Crystal & Space group & Case & Method & Remark & Volume [Å³/atom] & measured \\
\hline
ordered Cd0.5Zn0.5O & P3m1, no. 156 & - & GGA-PBEsol & - & 14 & - \\
ordered ZrGe0.5Si0.5Te4 & Pmmm, no. 47 & - & PET-OMAD-S (machine-learned potential) & - & 30 & - \\
TiGeSi & C2/c & +1% uniaxial strain along [100] & PET-OMAD-S (machine-learned potential) & - & 15 & - \\
Ba2FeNbO6 (barium ferroniobate) & P4/mmm, no. 123 & 33% unlike-species pairs, P4/mmm ordering & RPBE & not the ground state & 14 & - \\
NdRh3C & Pm-3m & +0.75% biaxial strain in the (001) plane & GGA-PBEsol & - & 15 & - \\
V1 W3 & Cmmm, no. 65 & - & r2SCAN+SOC & - & 15 & - \\
KCrO2 (potassium chromite) & C2/m, no. 12 & - & GGA-PBEsol & - & 12 & KCrO2 (R-3m): volume = 11.97 Å³/atom (diffraction) \\
ordered Ba0.5Sr0.5NbO3 & P4/mmm, no. 123 & - & GGA-PBE & - & 14 & - \\
ordered Zn0.5Cd0.5Te & I-42d, no. 122 & - & GGA-PBEsol & - & 31 & - \\
Al4 Ga1 In1 N6 & Cm, no. 8 & - & MACE-MPA-0 (machine-learned potential) & - & 12 & - \\
HfNbP2 & P63mc & - & PET-MAD-S 1.6 (machine-learned potential) & - & 17 & - \\
La2Sb & I4/mmm & -1% biaxial strain in the (001) plane & GGA-PBE & - & 32 & unstrained La2Sb (I4/mmm): volume = 32.32 Å³/atom (diffraction) \\
anatase TiO2 & I41/amd & -2.4% uniaxial strain along [001] & PET-MAD-S 1.6 (machine-learned potential) & - & 11 & unstrained TiO2 (I41/amd): volume = 11.36 Å³/atom (diffraction) \\
B1 sodium iodide & - & - & SevenNet-l3i5 (machine-learned potential) & - & 35 & volume = 33.90 Å³/atom (diffraction) \\
SnO2 (tin(IV) oxide) & P4_2/nmc, no. 137 & - & PW91 & - & 12 & SnO2 (P42/mnm): volume = 11.92 Å³/atom (diffraction) \\
β-Si3N4 & P63/m & - & GGA-PBE & - & 11 & volume = 10.39 Å³/atom (200 K, diffraction) \\
L12 LaPb3 & - & -2% isotropic strain within the (001) plane & DFT-LDA & - & 28 & unstrained LaPb3 (Pm-3m): volume = 29.52 Å³/atom (diffraction) \\
ordered Mg0.5Zn0.5SnO2 & P4mm, no. 99 & - & PBE+D3(BJ) & - & 17 & - \\
ordered Ta0.25Nb0.75N & P-6m2, no. 187 & -1.6% uniaxial strain parallel to [11-20] & GGA-PBE & - & 11 & - \\
Bi2 O1 Te2 & P4/nmm, no. 129 & - & PBE+D3(BJ) & - & 28 & - \\
N4 Si3 Zr1 & R-3m, no. 166 & - & SevenNet-l3i5 (machine-learned potential) & - & 9 & - \\
HfNbO4 & Pmmn & - & MACE-MPA-0 (machine-learned potential) & - & 11 & - \\
Pt1 S1 Se1 & P3m1, no. 156 & - & optB86b-vdW & - & 20 & - \\
Ga2NP & P3m1 & at 1.5 GPa & DFT-LDA & - & 15 & - \\
Co1 Cu1 Ge1 Si1 & Pm, no. 6 & -0.8% uniaxial strain parallel to [010] & GGA-PBEsol & - & 13 & - \\
C2 Ta1 Zr1 & R-3m, no. 166 & -1.2% uniaxial strain parallel to [0001] & PET-OMat-S (machine-learned potential) & - & 12 & - \\
γ-TiH & P42/mmc & - & PBE+rVV10L & - & 10 & - \\
Al3 Co6 Ta1 Ti2 & Pmm2, no. 25 & - & EAM (force field) & - & 14 & - \\
Ta2NbN3 & Cm & -1.6% biaxial strain in the (001) plane & MACE-MPA-0 (machine-learned potential) & - & 11 & - \\
C1 N1 V2 & P-3m1, no. 164 & - & GGA-PBEsol & - & 9 & - \\
Ag1 W3 & P2/m, no. 10 & -1% uniaxial strain parallel to [010] & GGA-PBE & - & 16 & - \\
rutile germanium(IV) oxide & P4_2/mnm, no. 136 & -0.75% uniaxial strain parallel to [001] & GGA-PBEsol & - & 9 & unstrained GeO2 (P42/mnm): volume = 9.23 Å³/atom (diffraction) \\